At the Boltzmann equation in r2SCAN level, Sr2ScGaO5 [Ima2] shows a ratio of coherence conductivity κc to total lattice thermal conductivity κL at 300 K (BTE with the r2SCAN functional) of 18.94 %, an anisotropy factor κ_lat(max)/κ_lat(min) at T = 300 K from the BTE with the r2SCAN meta-GGA of 1.03, a κ_lat along the lowest-conductivity axis (T = 300 K, r²SCAN) of 3.05 W/(m·K), a mean ratio of phonon line width to phonon frequency at 300 K (DFT-BTE, r2SCAN) of 3.25 % and a direction-averaged lattice contribution to the thermal conductivity at 300 K from Boltzmann transport theory at the r2SCAN level of 3.11 W/(m·K).
According to r²SCAN, hexagonal Cu2ZrGa [P63/mmc] has a shear modulus μ of 65 GPa and an E-modulus of 169 GPa.
According to r²SCAN, wolframite InNbO4 (gap: HSE06, wavelength: 589, thickness: 500) has a calculated Kane energy at the minimum direct band gap of 0.31 eV.
At the r²SCAN level, monoclinic Ni3Pd4 [C2/m] shows a volume per atom of 13.3 Å3/atom.
At the r²SCAN level, orthorhombic GaAl2N3 [Cmc21] (temperature: 300) shows a LTC in the direction of easiest heat flow at 300 K from the phonon Boltzmann equation at the r2SCAN level of 117.04 W/(m·K), a Tr(κL)/3 of the isotopically pure material at 300 K (BTE, r2SCAN functional) of 115.88 W/(m·K), a 4ph scattering rate Γ_4ph normalised by the total rate for heat-carrying modes at 300 K (BTE with r2SCAN force constants) of 1.7 %, a κ-weighted median phonon MFP (r2SCAN, BTE, 300 K) of 657.7 nm, a κL along a at 300 K (BTE, r2SCAN) of 110.31 W/(m·K) and a component of the lattice thermal conductivity tensor along b at 300 K (DFT-r2SCAN, BTE) of 108.27 W/(m·K).
At the r²SCAN level, tetragonal Ag3SiS4 [I-42m] shows a spread of the SC gap Δ(k) over the FS (r2SCAN, incl. any SOC correction) of 25 %, a clean-limit λL (r2SCAN, SOC-corrected where applicable) of 127 nm, a r2SCAN superconducting coherence length in the clean limit, including any spin-orbit correction of 44 nm, a λ × mean-squared phonon energy from r2SCAN (SOC correction included, if any) of 334 meV² and a logarithmic average phonon frequency ω_log in r2SCAN, including any spin-orbit correction of 8.9 meV.
At the r²SCAN level, orthorhombic CsSmCdS3 [Cmcm] shows a D_calc of 4.55 g/cc and an energy relative to competing phases of 7 meV per atom.
At the r2SCAN, Reuss's bound at 300 K level, monoclinic Zr4SnSi3 [P21/m] shows a BR (300 K, r2SCAN) of 128.1 GPa.
At the r²SCAN level, the (01-15) surface plane of rhombohedral Ca3Rh7B2 [R-3m] shows an E_surf of 1.60 J m⁻².
At the r²SCAN level, orthorhombic SrCa2WN4 [Pbca] shows a magnetic moment per atom of 0.00 Bohr magnetons per atom.
At the r²SCAN level, hexagonal Sc10Ge3Sb3 [P-62m] shows a magnetic moment per atom of 0.00 Bohr magnetons per atom.
According to r2SCAN+U, orthorhombic KZrVF7 [Pnna] (remark: without scattering by spins) has an a-axis lattice thermal conductivity κ_lat at 300 K (r2SCAN+U, phonon BTE) of 1.15 W/(m·K), a r2SCAN+U phonon thermal conductivity in the b direction at 300 K from the Boltzmann transport equation of 1.24 W/(m·K), a r²SCAN+U Boltzmann transport lattice thermal conductivity κ_lat along [001] at 300 K of 0.95 W/(m·K), a largest principal value of the r2SCAN+U BTE lattice thermal conductivity tensor at 300 K of 1.24 W/(m·K) and a κl,avg (300 K, isotopically pure, BTE, r²SCAN+U) of 1.12 W/(m·K).
At the r2SCAN+U with the gap of HSE06, with independent particles level, orthorhombic BaNiF4 [Cmc21] shows an extinction coefficient k of the film at 248 nm of 0.00 and a film refractive index at 248 nm of 1.63.
At the r²SCAN level, the (101) surface plane of chalcopyrite NaPN2 [I-42d] (remark: may be polar) shows an E_surf of 1.99 J m⁻².
According to optB86b-vdW, rhombohedral Ge2Se3 [R-3m] has a D_calc of 5.71 g/cc, an energy relative to competing phases of 20 meV per atom and a density of states at the Fermi level of 0.48 per eV per atom.
At the r2SCAN+U level, tetragonal LiGdUF8 [I-4] shows a volume per atom of 14.1 Å3/atom.
According to an independent-particle absorption spectrum (r2SCAN+U, shifted to HSE06's gap), Cu11V6O26 [P-1] (gap: HSE06, wavelength: 589, thickness: 500) has a calculated offset of the absorption edge above Eg of 0.03 eV, a refractive index at 589 nm of 2.28 and a birefringence Δn at 589 nm of 0.148.
Experiment gives CsSb2S4 (P-1) a band gap of 2.05 eV (experimental gap quoted from McCarthy and Kanatzidis). According to r²SCAN, triclinic CsSb2S4 [P-1] has a calculated E_gap of 1.64 eV.
According to r²SCAN, tetragonal Ta5Nb3 [P4/mmm] has a bulk modulus B of 192 GPa.
According to r²SCAN, orthorhombic Li3RhH4 [Cmcm] has a shear modulus μ of 26 GPa and an E-modulus of 65 GPa.
At the r²SCAN level, Lu2CoGe6 [C2/m] shows a magnetic moment per atom of 0.00 Bohr magnetons per atom.
According to r²SCAN, LiCa2CuN2 [P42/mnm] has a volume per atom of 15.2 Å3/atom.
At the Meep, on r2SCAN level, tetragonal NiCu2Zn [P4/mmm] shows a 248 nm extinction ratio as a wire-grid polarizer of 24.1 dB and a WGP transmission T (λ = 248 nm) of 44 %.
At the r²SCAN level, monoclinic V3Ni7 [C2/m] shows a largest site-resolved magnetic moment of 0.70 μB, a saturation magnetisation μ_0M_s of 0.00 T, an abs(P(EF)) of 0.00 % and a min(E_non-FM) − EFM of -6 meV per magnetic atom.
At the r2SCAN, with a core hole level, NiFeS4 [P21/c] (element: S) shows an average S 2p3/2 binding energy (core-hole method) of 162.76 eV and a span of 2p3/2 XPS binding energies over all sulfur sites of 0.07 eV.
According to r2SCAN+rVV10, La3In4Ge [I4/mcm] has an E_form of -0.74 eV/atom.
At the r²SCAN level, orthorhombic Pm2Au5 [Ibam] shows a D_calc of 13.82 g/cc, an energy relative to competing phases of 37 meV per atom and a density of states at the Fermi level of 0.49 per eV per atom.
At the Boltzmann equation in r2SCAN level, tetragonal Zn4BeS5 [I-4m2] shows a ratio of coherence conductivity κc to total lattice thermal conductivity κL at 300 K (BTE with the r2SCAN functional) of 0.80 %, an anisotropy factor κ_lat(max)/κ_lat(min) at T = 300 K from the BTE with the r2SCAN meta-GGA of 1.35, a r2SCAN BTE phonon thermal conductivity κph in the direction of poorest heat conduction at 300 K of 15.91 W/(m·K), a mean ratio of phonon line width to phonon frequency at 300 K (DFT-BTE, r2SCAN) of 1.20 % and a κl,avg at T = 300 K (r²SCAN) of 19.65 W/(m·K).
According to Boltzmann equation in the hybrid HSE06, tetragonal Ag3Hg2In3Te8 [P-4] (temperature: 300) has a HSE06-BTE ⟨κl⟩ at 300 K of 1.34 W/(m·K), a LTC in the most thermally resistive direction at 300 K from the phonon Boltzmann equation at the HSE06 level of 1.27 W/(m·K), a max/min LTC anisotropy at 300 K (DFT-HSE06 + BTE) of 1.08 and an average phonon linewidth-to-frequency ratio at 300 K from the Boltzmann transport equation with HSE06 of 4.87 %.
At the r²SCAN level, the (10-17) surface plane of rhombohedral Li2SrAl2Ge2 [R-3m] shows a work function of 3.94 eV.
At the r2SCAN+rVV10 level, the (101) surface plane of monoclinic La2UTc2 [C2/c] shows a work function of 3.33 eV.
According to r2SCAN+rVV10, Sc7Ga2Te2 [C2/m] has a shear modulus μ of 41 GPa and an E-modulus of 103 GPa.